Simulation summary

Within TPSS, cubic RuNi3Si8 (ruthenium nickel silicide) (Pm-3m, #221) (+2.4% biaxial strain in the (001) plane, other dimensions held) is found to have a N(E) within ~0.4 eV of E_F of 0.251 states/eV per atom.
Within rSCAN, rhombohedral B6C (R-3m, #166) is found to have a N(E) within ~0.4 eV of E_F of 0.138 states/eV per atom.
Within rVV10, trigonal TiMo3Se2Te6 (P3m1, #156) (-1% uniaxial strain along [1-100]) is found to have a N(E) within ~0.4 eV of E_F of 0.345 states/eV per atom, a strain energy E_s of 0.800 meV atom⁻¹ and a stress along the uniaxial loading direction (positive for tension) of -0.968 GPa.
Within PBEsol, orthorhombic Li3Co4Ni2Ge3 (lithium cobalt nickel germanide) (Imm2, #44) is found to have a N(E) within ~0.4 eV of E_F of 0.451 states/eV per atom, a VRH shear modulus G of 98.39 GPa, a VRH Young's modulus of 246.8 GPa, a highest zone-center phonon frequency of the computed cell of 504.2 cm^-1, an E_mix (ref. LiCo2Ge and LiNi2Ge, both Fm-3m) of -13.94 meV atom⁻¹ and a Poisson's ratio (Voigt–Reuss–Hill average) of 0.254.
CrWCl6 (R-3) was studied in r2SCAN (remark: not the ground state; doubtful: the run may have ended in a false, metastable or unconverged electronic or spin state), where its N(E) within ~0.4 eV of E_F equals 0.777 states/eV per atom, its electron spin polarization in an energy window around E_F equals -10.31 % and its highest spin magnetic moment among all atomic sites equals 3.403 Bohr magnetons.
NbAu4 (I4/m) was studied in PBEsol, where its N(E) within ~0.4 eV of E_F equals 0.764 states/eV per atom.
Pt2CuAg5 (I4/mmm) was studied in r2SCAN+D3(BJ)-ATM+SOC, where its N(E) within ~0.4 eV of E_F equals 0.329 states/eV per atom and its E_mix (ref. PtCu3 and PtAg3, both Pm-3m) equals 51.23 meV atom⁻¹.
HfZrAuCu (Cmm2) was studied in vdW-DF-cx, where its N(E) within ~0.4 eV of E_F equals 0.537 states/eV per atom.
orthorhombic intermetallic Hf4Nb4ZnIn (Cmmm, #65) was studied in PBEsol, where its N(E) within ~0.4 eV of E_F equals 0.909 states/eV per atom, its VRH shear modulus G equals 48.36 GPa, its VRH Young's modulus equals 129.3 GPa, its highest zone-center phonon frequency of the computed cell equals 219.2 cm^-1, its E_mix (ref. Hf2Nb2In and Hf2Nb2Zn, both I4/mmm) equals 10.73 meV atom⁻¹ and its Poisson's ratio (Voigt–Reuss–Hill average) equals 0.338.
Within rVV10, monoclinic Mg2Nb2IBr7 (Cm, #8) is found to have a N(E) within ~0.4 eV of E_F of 0.448 states/eV per atom.
tetragonal intermetallic Y2Hf2RuIr3 (I4mm, #107) was studied in HSEsol, where its N(E) within ~0.4 eV of E_F equals 0.299 states/eV per atom and its E_mix (ref. YHfIr2 and YHfRu2, both P4/mmm) equals -20.66 meV atom⁻¹.
Within HISS, orthorhombic Nb2VCN2 (Amm2, #38) is found to have a N(E) within ~0.4 eV of E_F of 0.354 states/eV per atom.
Within r2SCAN, tetragonal intermetallic Ir2PdGa3 (P4/mmm, #123) is found to have a N(E) within ~0.4 eV of E_F of 0.243 states/eV per atom.
Yb6NbO12 (R-3) was studied in r2SCAN (remark: doubtful: two programs disagree under PBEsol), where its N(E) within ~0.4 eV of E_F equals 2.373 states/eV per atom.
rhombohedral GaAl7N4Sb4 (R3m, #160) was studied in HSE06, where its N(E) within ~0.4 eV of E_F equals 0.192 states/eV per atom.
Within r2SCAN+D3(BJ)+SOC, ScPd2Zn3 (P4mm) is found to have a N(E) within ~0.4 eV of E_F of 0.403 states/eV per atom.
TiAl3 (P63/mmc) was studied in LAK, where its N(E) within ~0.4 eV of E_F equals 0.509 states/eV per atom.
Within PBEsol, In2GaBSb2P2 (Pmm2) is found to have a N(E) within ~0.4 eV of E_F of 0.160 states/eV per atom, a highest zone-center phonon frequency of the computed cell of 534.5 cm^-1 and an E_mix (ref. In2GaBSb4 and In2GaBP4, both Pmm2) of 73.54 meV atom⁻¹.
Ge6MoWCo4 (I4/mmm) was studied in PBEsol, where its N(E) within ~0.4 eV of E_F equals 0.835 states/eV per atom.
Within PBEsol, monoclinic LaYBiTe (lanthanum yttrium bismuth telluride) (Cm, #8) is found to have a N(E) within ~0.4 eV of E_F of 0.484 states/eV per atom.
orthorhombic intermetallic FePtNi2 (F222, #22) was studied in PBEsol, where its N(E) within ~0.4 eV of E_F equals 1.055 states/eV per atom, its electron spin polarization in an energy window around E_F equals -35.33 %, its highest zone-center phonon frequency of the computed cell equals 274.7 cm^-1 and its highest spin magnetic moment among all atomic sites equals 2.911 Bohr magnetons.
tetragonal intermetallic Ba10CaLa (I4/mmm, #139) was studied in r2SCAN, where its N(E) within ~0.4 eV of E_F equals 1.469 states/eV per atom and its highest zone-center phonon frequency of the computed cell equals 106.1 cm^-1.
monoclinic intermetallic VAu4 (C2/m, #12) was studied in LDA, where its N(E) within ~0.4 eV of E_F equals 0.815 states/eV per atom and its highest spin magnetic moment among all atomic sites equals 1.766 Bohr magnetons. When VAu4 (I4/m) is measured, the ordered moment is 1 μB (for V, pulsed-field magnetization).
Ag4AuSn (C2) was studied in r2SCAN+SOC, where its N(E) within ~0.4 eV of E_F equals 0.254 states/eV per atom.
C15 NdPt2 was studied in PBEsol, where its N(E) within ~0.4 eV of E_F equals 2.375 states/eV per atom, its electron spin polarization in an energy window around E_F equals 77.54 % and its highest spin magnetic moment among all atomic sites equals 3.089 Bohr magnetons.
Within r2SCAN, rhombohedral intermetallic Ni2PtAg3Bi6 (R-3, #148) (+1% biaxial strain in the (0001) plane, other dimensions held) is found to have a N(E) within ~0.4 eV of E_F of 0.384 states/eV per atom, a strain energy E_s of 2.603 meV atom⁻¹ and an average of the two in-plane principal stresses (tension taken as positive) of 1.695 GPa.
Within mBEEF, monoclinic InBiO4 (indium bismuth oxide) (C2/c, #15) is found to have a N(E) within ~0.4 eV of E_F of 0.397 states/eV per atom.
tetragonal Ca2PtFeN (calcium platinum iron nitride) (P4/mmm, #123) was studied in LDA, where its N(E) within ~0.4 eV of E_F equals 0.879 states/eV per atom, its electron spin polarization in an energy window around E_F equals -46.36 % and its highest spin magnetic moment among all atomic sites equals 1.407 Bohr magnetons.
Within rev-vdW-DF2, monoclinic intermetallic V5Ag (P2/m, #10) is found to have a N(E) within ~0.4 eV of E_F of 1.062 states/eV per atom.
tetragonal intermetallic Ti3MoCuNi (I4/mmm, #139) was studied in MS-B86bl, where its N(E) within ~0.4 eV of E_F equals 1.063 states/eV per atom.
Within HSE06, hexagonal Fe3Ni3Sb2As (P-6, #174) (remark: not the ground state) is found to have a N(E) within ~0.4 eV of E_F of 0.296 states/eV per atom, an electron spin polarization in an energy window around E_F of 0.42 % and a highest spin magnetic moment among all atomic sites of 3.182 Bohr magnetons.
Within HSE06, HfTi2V6Mn3 (Immm) is found to have a N(E) within ~0.4 eV of E_F of 0.666 states/eV per atom and an E_mix (ref. TiV2Mn and HfV2Mn, both Immm) of 4.285 meV atom⁻¹.